Compound; Symmetry; Functional; Remark; Highest phonon wavenumber at q = 0 (without LO–TO splitting) [cm-1]; experiment
orthorhombic strontium cerate; -; PBEsol; without LO-TO splitting; 646; -
Na2H4TeO6 (sodium tellurate dihydrate); No. 15; r2SCAN+rVV10; without LO-TO splitting; 3337; -
BaDy2O4; No. 62; PBE0; without LO-TO splitting; 582; -
Ba3Lu2MoO9; No. 164; r2SCAN; without LO-TO splitting; 788; -
monoclinic copper germanium sulfide; No. 9; r2SCAN; without LO-TO splitting; 398; -
Mg4Te3S; Pmm2; r2SCAN+rVV10; without LO-TO splitting; 325; -
Cu2GaAlS4; No. 82; HSE06; without LO-TO splitting; 438; -
double perovskite Ca2ScNbO6; -; r2SCANh; without LO-TO splitting; 808; -
GeSi7; No. 166; r2SCAN; without LO-TO splitting; 508; -
MgCd2Te3; No. 9; r2SCAN+rVV10; without LO-TO splitting; 259; -
BaSrNiWO6; F-43m; r2SCAN+U; without LO-TO splitting; 842; -
PbLa2Te4; No. 122; HSE06; without LO-TO splitting; 126; -
Mg3MoO6; No. 146; r2SCAN+rVV10; without LO-TO splitting; 795; -
Ca2Hf7O16; R-3; PBE0; without LO-TO splitting; 806; -
GaAl2N3; No. 36; r2SCAN; without LO-TO splitting; 735; -
defect chalcopyrite manganese gallium selenide; -; r2SCAN; without LO-TO splitting; 247; highest zone-centre phonon = 255.3 cm⁻¹ (single crystal, 295 K, polarised Raman)
ZnMnSi2O6; No. 15; r2SCAN; without LO-TO splitting; 1054; -
BiScS3; No. 161; r2SCAN+rVV10; without LO-TO splitting; 347; -
Ca3Al2O6 (tricalcium aluminate); No. 146; PBE0; without LO-TO splitting; 952; -
Y3GaO6; Cmc21; r2SCAN+rVV10; without LO-TO splitting; 679; -
MgCd3S4; No. 215; r2SCAN+rVV10; without LO-TO splitting; 341; -
CuGeO3 (copper germanate); No. 14; r2SCAN+U; without LO-TO splitting; 782; CuGeO3 (orthorhombic, Pmma): highest zone-centre phonon = 880 cm⁻¹ (powder, 300 K, FT-Raman spectroscopy)
KNa2GaO3; No. 62; r2SCANh; without LO-TO splitting; 766; -
Ca2Hf3O8; No. 12; PBE0; without LO-TO splitting; 665; -
Bi2NiMnO6 (bismuth nickel manganese oxide); No. 15; r2SCAN+U; without LO-TO splitting; 639; -
MgBeSn2As4; No. 82; B3LYP; without LO-TO splitting; 454; -
CuGa2AsS2; No. 119; r2SCAN; without LO-TO splitting; 349; -
Al8SbAs7; No. 216; r2SCANh; without LO-TO splitting; 398; -
Ta9VO25; No. 82; r2SCAN; without LO-TO splitting; 1030; -
CaSn(BO3)2; No. 148; r2SCANh; without LO-TO splitting; 1258; -
NaSrSnNbO6; No. 216; HSEsol; without LO-TO splitting; 926; -
Cu3AsS4; P-43m; HSE06; without LO-TO splitting; 353; -